Simulation summary

BaSb₂Zn (space group Pnma, no. 62) / HSE06, intrinsic part, bands filled at 300 K / spin Hall conductivity in HSE06 64 ħ/e S/cm / spin Hall conductivity in HSE06 with the spin along its own flow 57 ħ/e S/cm
PtB (space group R-3m) / r2SCAN+D4 / bulk modulus 213 GPa
Dy6Fe2In (space group Immm) / r2SCAN / volume 25.7 Å³/atom
L12 triiron aluminide / r2SCAN / formation energy -0.17 eV/atom; vs observed: Fe3Al (Fm-3m): formation enthalpy -0.202 eV/atom (assessed experimental data)
As₂Ca₂Mn (space group Ibam, no. 72) / r2SCAN+rVV10 / shear modulus 28 GPa / Young's modulus 72 GPa
Pd₇Te (space group Fm3̄m, no. 225) / r2SCAN+rVV10 / net magnetic moment 0.00 μB/atom
BiInTe₂ (space group R3̄m, no. 166) / r2SCAN+rVV10 / density 7.33 g/cm³ / energy above competing phases 44 meV/atom / cohesive energy 2.84 eV/atom / states at Fermi level 0.03 per eV per atom
CrO₇P₂ (space group P2₁/c, no. 14) / r2SCAN+U / shear modulus 46 GPa / Young's modulus 116 GPa
CdClO₃V (space group Pnma, no. 62) / r2SCAN+rVV10 / holes' least distance to the next band, among the states near their edge 0.00 eV / hole mass in the lightest direction 4.42 mₑ / hole mass in the heaviest direction 8.48 mₑ / distance from the holes' edge to the other spin's 0.00 eV / holes' distance to the next band at their edge 0.11 eV
bismuth titanate (Bi₄Ti₃O₁₂) (space group Pc, no. 7) / r2SCANh, of the electrons alone, at long wavelengths / birefringence 0.085 / refractive index 2.420; vs observed: Bi4Ti3O12 (phase not stated): refractive index 2.6725 (at 589 nm)
Fe₄Mn (space group Fmmm, no. 69) / revTPSS / calculated band gap 0.00 eV
rock-salt hafnium nitride (space group Fm3̄m, no. 225) / r2SCAN, for the best-conducting or the mean polarisation / energy of the lowest plasmon for the best-conducting or the mean polarisation 3.57 eV
CrB-type vanadium monoboride, (131) facet / PBEsol / surface energy 4.12 J/m2
Hg₂MgSSe₂ (space group Cmc2₁, no. 36) / perturbation theory (r2SCAN) / electronic permittivity, as AMSET was given it 7.2
strontium nitride (Sr₃N₂) (space group Ia3̄, no. 206) / HSE06 / calculated band gap 1.22 eV
CaI₄Sn (space group C2/m, no. 12) / r2SCAN+rVV10 / lattice thermal conductivity along a at 300 K by the Boltzmann equation in r2SCAN 0.57 W/(m K) / lattice thermal conductivity along b at 300 K by the Boltzmann equation in r2SCAN 1.49 W/(m K) / lattice thermal conductivity along c at 300 K by the Boltzmann equation in r2SCAN 1.18 W/(m K) / free path beyond which half of the heat is carried at 300 K by the Boltzmann equation in r2SCAN 11.3 nm / mean lattice thermal conductivity with one isotope of each element at 300 K by the Boltzmann equation in r2SCAN 1.03 W/(m K) / share of the heat-carrying phonons' scattering that is by four-phonon collisions at 300 K by the Boltzmann equation in r2SCAN 16.8 %